Formula; Symmetry; System; experiment; Theory; Result
HgPb3F8; #221; -; -; DFT (PBEsol); "density 8.293 g/cm³; mean distance to the nearest neighbour 2.466 Å; lattice constant a 5.800 Å; mean distance from Pb to its 8 nearest neighbours 2.535 Å; mean distance from Hg to its 8 nearest neighbours 2.443 Å"
GeSiO4; Cmmm; -; -; DFT (PBEsol); "density 5.313 g/cm³; mean distance to the nearest neighbour 1.806 Å; lattice constant a 6.053 Å; lattice constant b 6.120 Å; lattice constant c 2.779 Å; mean distance from the Ge site to its 6 nearest neighbours 1.878 Å"
Ta3NbC4; #123; -; -; DFT (PBEsol); "density 12.95 g/cm³; mean distance to the nearest neighbour 2.212 Å; lattice constant a 3.143 Å; lattice constant c 8.875 Å; mean distance from the Nb site to its 6 nearest neighbours 2.224 Å"
NaTaP2; R-3m; -; -; r2SCAN meta-GGA; "density 5.750 g/cm³; mean distance to the nearest neighbour 2.622 Å; lattice constant a 3.531 Å; lattice constant c 21.33 Å; mean distance from the P site to its 3 nearest neighbours 2.530 Å"
B2 muriate of potash; #221; -; KCl (Fm-3m): density 1.99 g/cm³ (300 K); DFT (PBEsol); "density 2.367 g/cm³; mean distance to the nearest neighbour 3.239 Å; lattice constant a 3.740 Å; mean distance from the K site to its 8 nearest neighbours 3.239 Å"
InAl2As2Sb; I-4m2; -; -; DFT (PBEsol); "density 4.567 g/cm³; mean distance to the nearest neighbour 2.543 Å; lattice constant a 4.224 Å; lattice constant c 17.95 Å; mean distance from the As site to its 4 nearest neighbours 2.564 Å"
fluorite-type lanthanum dihydride; -; biaxially strained by -1.5% in the (001) plane; unstrained LaH2 (fcc, Fm-3m): density 5.14 g/cm³; DFT (PBEsol); "density 5.413 g/cm³; mean distance to the nearest neighbour 2.413 Å; shortest distance from H to its first shell of neighbours 2.413 Å; longest distance from H to its first shell of neighbours 2.413 Å; strain normal to the (001) plane 1.743 %"
Ag2In3; #164; -; -; DFT (PBEsol); "density 8.358 g/cm³; mean distance to the nearest neighbour 2.857 Å; lattice constant a 4.671 Å; lattice constant c 5.891 Å; mean distance from the Ag site to its 11 nearest neighbours 3.014 Å"
In2GaAs3; #119; -; -; DFT (PBEsol); "density 5.507 g/cm³; mean distance to the nearest neighbour 2.555 Å; lattice constant a 4.204 Å; lattice constant c 17.88 Å; mean distance from the As site to its 4 nearest neighbours 2.578 Å"
B2 MgLa; Pm-3m; +2% uniaxial strain along [001]; -; DFT (PBEsol); "density 4.519 g/cm³; mean distance to the nearest neighbour 3.390 Å; shortest distance from La to its first shell of neighbours 3.390 Å; longest distance from La to its first shell of neighbours 3.390 Å; mean transverse strain -0.779 %"
Al4Sb3As; #215; -; -; DFT (PBEsol); "density 4.117 g/cm³; mean distance to the nearest neighbour 2.567 Å; lattice constant a 6.046 Å; mean distance from As to its 4 nearest neighbours 2.514 Å; mean distance from Sb to its 4 nearest neighbours 2.655 Å"
BaSn5; P6/mmm; -; a = 5.37, c = 7.097 Å (hexagonal, single crystal, 300 K, single-crystal X-ray diffraction); DFT (PBEsol); "density 6.549 g/cm³; mean distance to the nearest neighbour 3.276 Å; lattice constant a 6.418 Å; lattice constant c 5.195 Å; mean distance from the Sn site to its first shell of neighbours 3.197 Å"
NaAsCO; #160; -; -; r2SCAN meta-GGA; "density 1.769 g/cm³; mean distance to the nearest neighbour 1.764 Å; lattice constant a 5.065 Å; lattice constant c 15.96 Å; mean distance from the As site to its first shell of neighbours 1.758 Å"
hcp Mg; P63/mmc; -; density 1.75 g/cm³ (hcp, 273 K), a = 3.21, c = 5.21 Å (hcp, 298 K); DFT (PBEsol); "density 1.795 g/cm³; mean distance to the nearest neighbour 3.167 Å; lattice constant a 3.169 Å; lattice constant c 5.171 Å; mean distance from the Mg site to its 12 nearest neighbours 3.168 Å"
zinc metasilicate ilmenite; -; -; density 5.253 g/cm³ (ilmenite, X-ray density, powder X-ray diffraction), a = 4.746, c = 13.757 Å (ilmenite); DFT (PBEsol); "density 5.200 g/cm³; mean distance to the nearest neighbour 1.819 Å; lattice constant a 4.765 Å; lattice constant c 13.78 Å; mean distance from the Zn site to its 6 nearest neighbours 2.140 Å"
B2 YIr; -; -; a = 3.4 Å (diffraction); DFT (PBEsol); "density 12.05 g/cm³; mean distance to the nearest neighbour 2.930 Å; lattice constant a 3.384 Å; mean distance from the Y site to its 8 nearest neighbours 2.930 Å"